{"compound": "ordered Mg₀.₅Cd₀.₅Cr₂O₄", "space_group": "F-43m", "method": "HSE06", "calculated direct band gap [eV]": 4.34}
{"compound": "RaTeO₃", "space_group": "P2₁/m", "method": "r2SCAN", "calculated direct band gap [eV]": 3.37, "calculated band gap with SOC [eV]": 3.30}
{"compound": "CuInNpSe₃", "space_group": "Cmcm", "method": "HSE06", "calculated direct band gap [eV]": 1.07}
{"compound": "HoWB₄", "space_group": "Pbam", "method": "HSE06", "remark": "4f levels left out", "calculated direct band gap [eV]": 0.55, "calculated band gap with SOC [eV]": 0.42, "calculated spin-orbit-corrected direct band-gap energy [eV]": 0.56}
{"compound": "C11H11N3O2", "space_group": "P-1", "method": "HSE06", "calculated direct band gap [eV]": 1.93, "calculated band gap with SOC [eV]": 1.84}
{"compound": "Zn₂SnO₄", "space_group": "Cmmm", "method": "GW (G0W0@r²SCAN)", "calculated direct band gap [eV]": 2.90, "quasiparticle weight at the valence band maximum": 0.75, "quasiparticle renormalization factor Z at the CBM": 0.83, "calculated band gap with SOC [eV]": 2.81, "calculated spin-orbit-corrected direct band-gap energy [eV]": 2.90}
{"compound": "Pa₂TeCl₈", "space_group": "C2/m", "method": "HSE06", "calculated direct band gap [eV]": 2.06, "calculated band gap with SOC [eV]": 1.66, "calculated spin-orbit-corrected direct band-gap energy [eV]": 1.68}
{"compound": "C₃H₃IO₂", "space_group": "Cmce", "method": "r²SCAN+rVV10", "calculated direct band gap [eV]": 2.88, "calculated band gap with SOC [eV]": 2.63}
{"compound": "K2TlNpO6", "space_group": "Fm-3m", "method": "HSE06", "calculated direct band gap [eV]": 2.62, "calculated band gap with SOC [eV]": 2.30, "calculated spin-orbit-corrected direct band-gap energy [eV]": 2.30}
{"compound": "C₂₀H₁₂ClFO₂S", "space_group": "P-1", "method": "r²SCAN+rVV10", "calculated direct band gap [eV]": 2.66}
{"compound": "CsNp₂F₈", "space_group": "C2/m", "method": "HSE06", "calculated direct band gap [eV]": 0.12}
{"compound": "CeVO₄", "space_group": "I4₁/amd", "method": "HSE06", "calculated direct band gap [eV]": 2.04, "experiment": "band gap = 1.8 eV (powder, diffuse reflectance)"}
{"compound": "CsBiP₂S₆", "space_group": "P2₁", "method": "HSE06", "calculated direct band gap [eV]": 3.27, "calculated band gap with SOC [eV]": 2.45, "calculated spin-orbit-corrected direct band-gap energy [eV]": 2.51}
{"compound": "Ba₄Hf₃S₁₀", "space_group": "I4/mmm", "method": "HSE06", "calculated direct band gap [eV]": 1.80, "calculated band gap with SOC [eV]": 1.43, "calculated spin-orbit-corrected direct band-gap energy [eV]": 1.70}
{"compound": "CoNb₂O₆", "space_group": "P4₂/mnm", "method": "HSE06", "calculated direct band gap [eV]": 3.17}
{"compound": "MgZn₂BeO₄", "space_group": "I-42m", "method": "GW (G0W0@r²SCAN)", "calculated direct band gap [eV]": 4.81, "quasiparticle weight at the valence band maximum": 0.78, "quasiparticle renormalization factor Z at the CBM": 0.84, "calculated band gap with SOC [eV]": 4.80, "calculated spin-orbit-corrected direct band-gap energy [eV]": 4.80}
{"compound": "AgPtScO₄", "space_group": "Imma", "method": "HSE06", "calculated direct band gap [eV]": 2.49, "calculated band gap with SOC [eV]": 2.44, "calculated spin-orbit-corrected direct band-gap energy [eV]": 2.53}
{"compound": "Pr₂RhNpO₈", "space_group": "P-1", "method": "HSE06", "remark": "4f levels left out", "calculated direct band gap [eV]": 1.69}
{"compound": "C₂₀H₂₀Cl₂CoN₄O₁₀", "space_group": "P-1", "method": "r²SCAN+rVV10", "calculated direct band gap [eV]": 1.43}
{"compound": "NaCeOsH₆", "space_group": "F-43m", "method": "HSE06", "calculated direct band gap [eV]": 3.40}
{"compound": "NaTcO(PO₄)", "space_group": "C2/c", "method": "HSE06", "calculated direct band gap [eV]": 2.62}
{"compound": "C₅H₅BF₃NO", "space_group": "P-1", "method": "r²SCAN+rVV10", "calculated direct band gap [eV]": 3.11}
{"compound": "Ge₂S₃", "space_group": "Pnma", "method": "HSE06", "calculated direct band gap [eV]": 1.11, "calculated band gap with SOC [eV]": 0.99}
{"compound": "wurtzite BeS", "space_group": "P63mc", "method": "HSE06", "calculated direct band gap [eV]": 6.22, "calculated band gap with SOC [eV]": 4.62, "experiment": "BeS (F-43m): band gap = 5.5 eV"}